Q: What does DFT-r2SCAN give for CsKPO3F (space group Pnma, orthorhombic)?
A: The density is 3.509 g/cm³, the mean distance to the nearest neighbour is 1.921 Å, the lattice constant a is 7.952 Å, the lattice constant b is 6.134 Å, the lattice constant c is 10.48 Å and the mean distance from K to its 7 nearest neighbours is 2.892 Å.

Task: estimate the DFT-PBE result for the (100) surface of TaNbN2 (space group Imm2) (5.9 Å film).
Answer: density of states within about 0.2 eV of the Fermi level 0.567 states/eV per atom

Task: estimate the DFT-PBE result for MgZnSi2O6 (space group R3, rhombohedral).
Answer: formation energy -2.3 eV/atom

Q: What does HSE06@PBE give for the (010) surface of monoclinic Li2ZrO3 (space group C2/c) (9.1 Å film)?
A: The calculated band gap is 4.9 eV.
As measured, bulk Li2ZrO3 (C2/c) has a smallest direct gap of 5.5 eV (powder, UV-vis diffuse reflectance).